Simulation summary

According to DFT (r2SCAN), MnP-type nickel monosilicide (#62) (spin-orbit: if heavy) has a lowest principal value of ρe-ph at 300 K from r2SCAN with any correction for spin-orbit interaction of 8.89 μΩ-cm, a resistivity anisotropy ρ_max/ρ_min (r2SCAN, with any spin-orbit correction) of 1.08, a r2SCAN Ziman electron-phonon resistivity at 77 K, SOC-corrected where applicable of 1.02 μΩ-cm, a phonon-limited TCR at 300 K (r2SCAN, including any SOC correction) of 0.392 % per K, an electron mean free time in the Drude model at 300 K of 18.0 fs and a r2SCAN plasma frequency of 5.41 eV. Measurements on it find a plasma energy of 3.8 eV (Drude fit to optical constants).
At the DFT (r2SCAN) level, CuAl3Se (#164) (spin-orbit: if heavy) shows a lowest principal value of ρe-ph at 300 K from r2SCAN with any correction for spin-orbit interaction of 19.03 μΩ-cm, a resistivity anisotropy ρ_max/ρ_min (r2SCAN, with any spin-orbit correction) of 25.35, a ρph(77 K) from Ziman's resistivity formula of 3.97 μΩ-cm, a phonon-limited TCR at 300 K (r2SCAN, including any SOC correction) of 0.375 % per K, a Drude relaxation time at 300 K (r2SCAN, with any spin-orbit correction) of 10.3 fs and a plasma frequency ωp (r²SCAN, with any spin-orbit correction) of 4.12 eV.
According to DFT (r2SCAN), Ti5Ge2Si (I4/mcm) (spin-orbit: if heavy) has a lowest principal value of ρe-ph at 300 K from r2SCAN with any correction for spin-orbit interaction of 31.88 μΩ-cm, a resistivity anisotropy ρ_max/ρ_min (r2SCAN, with any spin-orbit correction) of 3.78, a r2SCAN Ziman electron-phonon resistivity at 77 K, SOC-corrected where applicable of 7.32 μΩ-cm, a phonon-limited TCR at 300 K (r2SCAN, including any SOC correction) of 0.383 % per K, a Drude relaxation time at 300 K (r2SCAN, with any spin-orbit correction) of 13.0 fs and a plasma frequency ωp (r²SCAN, with any spin-orbit correction) of 2.46 eV.
At the DFT (r2SCAN) level, YBeSi (#109) (spin-orbit: if heavy) shows a lowest principal value of ρe-ph at 300 K from r2SCAN with any correction for spin-orbit interaction of 17.91 μΩ-cm, a resistivity anisotropy ρ_max/ρ_min (r2SCAN, with any spin-orbit correction) of 1.08, a r2SCAN Ziman electron-phonon resistivity at 77 K, SOC-corrected where applicable of 1.47 μΩ-cm, a phonon-limited TCR at 300 K (r2SCAN, including any SOC correction) of 0.425 % per K, a Drude relaxation time at 300 K (r2SCAN, with any spin-orbit correction) of 13.9 fs and a plasma frequency ωp (r²SCAN, with any spin-orbit correction) of 4.32 eV.